Simulation summary

Crystal & Space group & System & Functional & Result & experiment \\
\hline
double perovskite CaBa$_2$TeO$_6$ & - & - & hybrid DFT (HSE06) & total magnetic moment per atom 0.00 μB/atom & - \\
wurtz-stannite CdCu$_2$SiS$_4$ & - & temperature: 300, mass of: Si, mass: 69.7 & Boltzmann equation in r²SCAN, with Si's mass set to 69.7 & orientation-averaged phonon thermal conductivity at 300 K from the Boltzmann transport equation using r²SCAN and a modified mass for one element 4.15 W/mK; lattice thermal conductivity along the most conductive direction at 300 K (BTE, r2SCAN, atomic mass of one element changed) 4.57 W/mK; lattice thermal conductivity along the least conductive direction at 300 K (BTE, r2SCAN, one element's atomic mass modified) 3.50 W/mK; κ$_{lat}$ anisotropy ratio (max/min) at 300 K from the r2SCAN phonon BTE with mass substitution on a single element 1.31; r2SCAN BTE isotope-pure κ$_{ph}$ at T = 300 K, averaged over directions, with one element assigned a different mass 4.19 W/mK; r²SCAN BTE mode-averaged phonon linewidth normalized by frequency at 300 K with mass substitution on one element 2.97 % & - \\
Cu$_{10}$LaBa & Pmmm, No. 47 & - & r²SCAN, from the optical spectrum & Drude plasma frequency 4.29 eV & - \\
Ti4NbN4 & C2/m & spin-orbit: if heavy & DFT (r2SCAN) & phonon-limited resistivity at 300 K along the most conductive direction (r2SCAN, with any spin-orbit correction) 45.60 uOhm cm; resistivity anisotropy ρ$_{max}$/ρ$_{min}$ (r2SCAN, with any spin-orbit correction) 1.33; r2SCAN Ziman electron-phonon resistivity at 77 K, SOC-corrected where applicable 6.68 uOhm cm; phonon-limited TCR at 300 K (r2SCAN, including any SOC correction) 0.406 % per K; electron Drude lifetime τ$_D$ at T = 300 K from r2SCAN, with spin–orbit correction if any 6.1 fs; Drude plasma frequency from r2SCAN, SOC-corrected where applicable 3.94 eV & - \\
gallium phosphide & - & - & DFT (r2SCAN) & lattice thermal conductivity along the a axis at 300 K from the Boltzmann transport equation with r2SCAN 102.25 W/mK; b-axis lattice thermal conductivity at 300 K from the Boltzmann transport equation with r2SCAN 102.25 W/mK; lattice contribution to the c-axis thermal conductivity at 300 K from Boltzmann transport theory at the r2SCAN level 102.25 W/mK; mean free path above which phonons carry half of the heat at 300 K (Boltzmann transport, r²SCAN) 733.9 nm; r2SCAN-BTE orientationally averaged lattice thermal conductivity at 300 K in the isotopically pure limit 113.20 W/mK; four-phonon scattering fraction for heat-carrying modes at 300 K from the Boltzmann transport equation with r2SCAN 14.7 % & thermal conductivity 0.77 W/(cm K) (300 K, n-type), thermal conductivity 110 W/(m K) (300 K) \\
RuPb$_2$CaO$_6$ & P2$_1$/c, No. 14 & gap: HSE06, wavelength: 365, period: 100, width: 30, height: 150 & r²SCAN, with independent particles & Re(ñ) of the film at 365 nm 2.13; 365 nm k value of the film 0.84 & - \\
CdGe2I6 & P-31m & - & hybrid DFT (HSE06) & calculated direct band gap 2.97 eV & - \\
protoenstatite (magnesium metasilicate) & - & - & DFT (r2SCAN) & total magnetic moment per atom 0.00 μB/atom & - \\